When InLaTl2O4 [P2/m] is calculated with DFT-PBEsol, the volume is 17.0 Å³/atom.

When a neutral O vacancy defect (site 1 of 3) in Hf2BiNaO6 [Imm2] (30-atom cell) is calculated with DFT-PBEsol, the theoretical widest gap near the Fermi level is 1.665 eV and the theoretical gap between filled and empty levels is 0.000 eV.

When a two-dimensional crystal of SnGeSe3 [P21/c] (1 layer) is calculated with r2SCAN+rVV10, the electron effective mass is 0.76 m_e.

When a (001) slab of Sn3GaSc2 (about 8 Å thick (on the ordered crystal's own axes), with Al for the outermost Sn) is calculated with DFT (r2SCAN), the work function is 3.57 eV.

When the (001) surface of AlMo5Nb6 [Immm] (20.3 Å film) is calculated with optB88-vdW, the work function is 5.11 eV.

Measurements on bulk Ba2CaWO6 (I4/m) find a band gap of 3.6 eV (powder, diffuse reflectance). We ran hybrid DFT (HSE06) on the (010) surface of Ba2CaWO6 [C2/m] (11.8 Å film) and found that its theoretical band gap is 3.96 eV.

We ran TM on a neutral Pt vacancy defect (site 5 of 5) in Pt5S5Se4Te [P3m1] (45-atom cell) and found that its density of states within about 0.4 eV of the Fermi level is 0.307 states/eV per atom.

When the (11-20) surface of corundum-type vanadium sesquioxide (7.2 Å film) is calculated with r2SCAN+D3(BJ) (remark: doubtful: it includes the strain energy of another functional's geometry), the surface energy is 1.86 J/m2.

When Ge at the As position in CuAsSe [Pnma] (1 in 8) is calculated with hybrid DFT (HSE06) (remark: doubtful: it includes the strain energy of another functional's geometry), the substitution energy is 0.11 eV.

We ran HLE17 on N substituting for C (next to 3 Nb and 3 Ta) in VNb2TaC4 [R-3m] (1 in 16) and found that its density of states within about 0.4 eV of the Fermi level is 0.468 states/eV per atom.

We ran BEEF-vdW on the (11-20) surface of HgInPSe [R3m] (8.4 Å film) and found that its ionization potential is 5.64 eV.

When Ni5ZrSc4 [P4/mmm] is calculated with DFT-PBEsol, the elastic constant C33 is 195.1 GPa, the elastic constant C44 is 49.53 GPa, the Poisson's ratio (Hill average) is 0.323, the longitudinal speed of sound in a polycrystal is 5.476 km/s, the transverse speed of sound in a polycrystal is 2.802 km/s and the elastic Debye temperature is 375.9 K.

When Pt3S3Te2Se [Cm] is calculated with HSE06+D3(BJ), the formation energy is -0.46 eV/atom.

When the (11-20) surface of SrInAlGe2 [P3m1] (8.7 Å film) is calculated with HSE12s (remark: doubtful: it includes the strain energy of another functional's geometry), the surface energy is 0.67 J/m2.

When the (111) surface of La6CSb2 [Fm-3m] (17.3 Å film) is calculated with DFT-PBEsol, the work function is 2.86 eV.

We ran DFT (r2SCAN) on the (110) surface of PtFeTi2 [P4/mmm] (4.0 Å film) and found that its surface energy is 2.13 J/m2.